Calculations on anatase TiO2 (I41/amd) (+2% uniaxial strain along [110]) with GFN1-xTB (tight binding) yield a min. optical phonon freq. at Γ (imag. as negative) of -33.18 1/cm.
With GGA-PBE, we obtain for ordered MgGe₀.₅Si₀.₅O₃ (R3, rhombohedral) (12% unlike-species pairs, R3 ordering) a formation energy from the elements of -2.3 eV per atom.
With GGA-PBEsol, we obtain for Hf3Ti2NbN6 (Amm2) (+4.5% uniaxial strain along [100]) a volume of 11 Å³ per atom.
Calculations on hexagonal WO3 (P6/mmm) with r2SCAN+rVV10 yield a computed E_g of 0.9 eV. In the lab, WO3 (P6/mmm) shows a band gap of 2.81 eV (nanostructure, UV-vis diffuse reflectance).
With GGA-PBEsol, we obtain for Ag₄FCl₃ (P4/mmm, tetragonal) (under biaxial strain of -0.5% in the (110) plane) a strain perpendicular to the (110) plane of 0.606 %.
With GGA-PBEsol, we obtain for rutile SnO₂ (uniaxial ε_[001] = +1.6%, ε_⊥ = 0) a min. optical phonon freq. at Γ (imag. as negative) of 115.5 1/cm.
Calculations on Sc2GeSiO7 (Cm) with MACE-MPA-0 (machine-learned potential) (remark: without LO-TO splitting) yield a highest Γ-point phonon frequency of 1013 1/cm.
With SCAN, we obtain for Ti (P6/mmm) a near-Fermi-level density of states (DOS, window half-width ≈ 0.2 eV) of 0.878 states/eV per atom and an average Fermi velocity of 2.164 10⁵ m/s.
With LDA, we obtain for W2ReO9 (Cmmm) (+1.5% uniaxial strain along [100], other dimensions held) (remark: doubtful) a near-Fermi-level density of states (DOS, window half-width ≈ 0.4 eV) of 0.142 states/eV per atom.
Calculations on TiS (P6₃/mmc, hexagonal) with MS2 yield a near-Fermi-level density of states (DOS, window half-width ≈ 0.2 eV) of 0.554 states/eV per atom and an average Fermi velocity of 2.721 10⁵ m/s.
Calculations on MoAl₂ (Fm3̄m, cubic) (in the Al₂Cu lattice) with rSCAN (remark: doubtful) yield a highest spin magnetic moment among all atomic sites of 1.185 μ_B.
Calculations on beta-LiAl (Fd-3m) (+1.5% biaxial strain in the (001) plane, other dimensions held) with GGA-PBEsol yield a min. optical phonon freq. at Γ (imag. as negative) of 258.8 1/cm.
Calculations on ordered Ta₀.₅Nb₀.₅WAs₄ (Cm, monoclinic) (under biaxial strain of -3% in the (100) plane) with LDA yield a near-Fermi-level density of states (DOS, window half-width ≈ 0.4 eV) of 0.315 states/eV per atom.
With PW91, we obtain for cubic CdS (F4̄3m, cubic) (uniaxial strain ∥ [001]: +1.5%) a volume of 26 Å³ per atom. Experimentally, unstrained CdS (F-43m) has a volume of 24.81 Å³/atom (diffraction).
Calculations on ordered YSc₀.₅Al₀.₅N₂ (R3̄m, rhombohedral) (under biaxial strain of +1% in the (101̄0) plane) with GGA-PBE yield a volume of 13 Å³ per atom.
With PET-OMAD-S (machine-learned potential), we obtain for rhombohedral Al₄C₃ (R3̄m, rhombohedral) (uniaxial strain ∥ [0001]: -1%) an elastic strain energy of 1.279 meV per atom and a uniaxial stress σ (positive in tension) of -3.526 GPa.
With PET-MAD-S 1.6 (machine-learned potential), we obtain for AuLaBaSi₃ (Amm2, orthorhombic) a VRH shear modulus G of 36.40 GPa, a polycrystalline Young's modulus (Hill) of 92.67 GPa, a VRH Poisson's ratio of 0.273, an aggregate compressional wave velocity V_P of 4.269 km s⁻¹, an isotropic aggregate V_S of 2.385 km s⁻¹ and an elastic-constant Debye temperature T_D of 273.6 K.
Calculations on SnPbTi₂O₆ (R3̄, rhombohedral) with SevenNet-l3i5 (machine-learned potential) yield a volume of 16 Å³ per atom.
Calculations on ordered Si₀.₅Ge₀.₅ (P3m1, trigonal) (under biaxial strain of -1.5% in the (112̄0) plane) with GFN1-xTB (tight binding) yield an elastic strain energy of 4.959 meV per atom and a direction-averaged in-plane stress σ_ip (positive for tension) of -2.292 GPa.
With r²SCAN, we obtain for CuNiMo (P3m1, trigonal) (remark: doubtful: it includes the strain energy of another functional's geometry) a formation energy from the elements of 0.3 eV per atom.
With PET-MAD-S 1.6 (machine-learned potential), we obtain for Ga2TeS (R-3m) an incompressibility of 58 GPa.
Calculations on Al4P3As (Amm2) (+2.4% uniaxial strain along [010]) with r²SCAN yield a lattice parameter a of 3.909 Å, a unit-cell edge length b of 8.005 Å, a c lattice constant of 10.92 Å, a crystal density of 2.680 g/cm3, an average nearest-neighbour interatomic distance of 2.390 Å and a shortest P–neighbor distance in the first coordination shell of 2.382 Å.
With r²SCAN, we obtain for Ti2CuAl (P4/mmm) a near-Fermi-level density of states (DOS, window half-width ≈ 0.2 eV) of 0.931 states/eV per atom.
Calculations on MgCd5S6 (P31m) (+2% uniaxial strain along [0001]) with GGA-PBEsol yield a direction-averaged hole mass m_h (harmonic mean) of 0.398 m0, an elastic strain energy of 1.902 meV per atom and a uniaxial stress σ (positive in tension) of 1.363 GPa.